Simulation summary

Calculations on monoclinic Mg$_{5}$InGa (space group C2/m, #12) with r2SCAN meta-GGA yield a formation enthalpy of -0.13 eV atom⁻¹.

Calculations on cubic SrTa$_{2}$Cl$_{12}$ (space group Pa$\bar{3}$, #205) with r²SCAN+rVV10 yield a mean refractive index change per unit pressure of 43.97 10⁻³ per GPa, a maximum stress-optic constant C of 18.18 per TPa, a maximum acousto-optic figure of merit M$_{2}$ for longitudinal waves of 51 10⁻¹⁵ s³/kg and a highest value of the Brillouin figure n⁷p²/(ρv) of 700.1 10⁻⁹ m² s/kg.

With a Pourbaix diagram (r²SCAN, with tabulated energies of ions and oxides), we obtain for fluorite-type PtGa$_{2}$ (space group Fm$\bar{3}$m, #225) (pH: 7) a Pourbaix decomposition energy at pH 7 and 1.23 V of 3.13 eV atom⁻¹, a fraction of non-O, non-H atoms dissolved or released as gas at pH 7 and 1.23 V of 0.0 % and a volume ratio of oxygen-containing solid products to the parent phase at pH 7 and 1.23 V of 1.6.

With HSE06 hybrid DFT, we obtain for orthorhombic BeGeN$_{2}$ (space group Pmc2$_{1}$, #26) a calculated electronic band gap of 4.77 eV.

Calculations on Zr4C3H (space group R-3m) with r2SCAN meta-GGA yield a formation enthalpy of -0.88 eV atom⁻¹.

Calculations on AuCu3-type YTl$_{3}$ (space group Pm$\bar{3}$m, #221) with DFT (PBEsol) yield a phonon-limited electrical resistivity at 300 K in the lowest-resistivity direction of 16.02 uOhm cm, a resistivity anisotropy ρ$_{max}$/ρ$_{min}$ of 1.00, a phonon-limited electrical resistivity at 77 K from the Ziman formula of 3.54 uOhm cm, a temperature coefficient of the phonon-limited resistivity at 300 K of 0.34 % per K, a Drude relaxation time at 300 K of 7.5 fs and a plasma frequency (PBEsol) of 6.40 eV.

With r2SCAN meta-GGA, we obtain for rhombohedral CsTaB2O6 (space group R-3m, No. 166) an electronic dielectric permittivity ε$_{el}$ (r2SCAN meta-GGA) of 3.17.

With r2SCAN meta-GGA, we obtain for AgCu2PSe4 (space group Pmn21) (temperature: 300) a 4-phonon to total scattering rate ratio for heat-carrying modes (phonon BTE, r2SCAN, 300 K) of 22 % and a phonon mean free path at which the normalized cumulative κ$_{L}$ reaches 0.5 (BTE with r2SCAN, T = 300 K) of 33.4 nm.

Calculations on pyrite-type MgSe$_{2}$ (space group Pa$\bar{3}$, #205) with r2SCAN meta-GGA yield a high-frequency dielectric constant ε$_{∞}$ of 6.50.

Calculations on cubic CsRaSn$_{4}$ (space group F$\bar{4}$3m, #216) with r2SCAN meta-GGA yield a ρ$_{calc}$ of 6.70 g cm⁻³, an energy relative to competing phases of 143 meV atom⁻¹, an atomization energy per atom of 2.85 eV atom⁻¹ and a N(E$_{F}$) of 0.59 per eV per atom.

Calculations on monoclinic La$_{6}$Ge$_{3}$I$_{5}$ (space group C2/m, #12) with r²SCAN+rVV10 yield a formation enthalpy of -1.45 eV atom⁻¹.

Calculations on tetragonal RbMg$_{2}$Bi$_{2}$ (space group I4/mmm, #139) with r²SCAN+rVV10, from the optical spectrum yield a Drude plasma energy ħω_p of 2.72 eV.

With r2SCAN meta-GGA, we obtain for rhombohedral CuSbF$_{6}$ (space group R$\bar{3}$, #148) a ρ$_{calc}$ of 4.17 g cm⁻³, an energy relative to competing phases of 58 meV atom⁻¹ and an atomization energy per atom of 3.64 eV atom⁻¹.

With time-dependent LDA, we obtain for tetragonal MnCl$_{2}$ (space group P4$_{2}$/mnm, #136) a position of the main maximum of −Im(1/ε) in TD-DFT of 21.9 eV.

With r²SCAN+rVV10, we obtain for tetragonal Sr-Zn-Bi compound SrZnBi2 (space group I4/mmm, No. 139) a planar-surface α$_{s}$ of 48 %, a Q$_{LSP}$ (−ε′/ε″) at 555 nm of 0.00, a 555 nm reflectivity of 42 %, a daylight transmittance at a film thickness of 10 nm of 30 %, a polarization contrast in reflectance at 555 nm of 1 points and a middle principal plasma frequency normalised by the highest of 1.

Calculations on orthorhombic LiInS$_{2}$ (space group Pmc2$_{1}$, #26) with PET-OMAD, Reuss's bound at 300 K (on a structure that the potential relaxed and DFT didn't) yield a MLFF Reuss bound on the bulk modulus at T = 300 K of 36 GPa.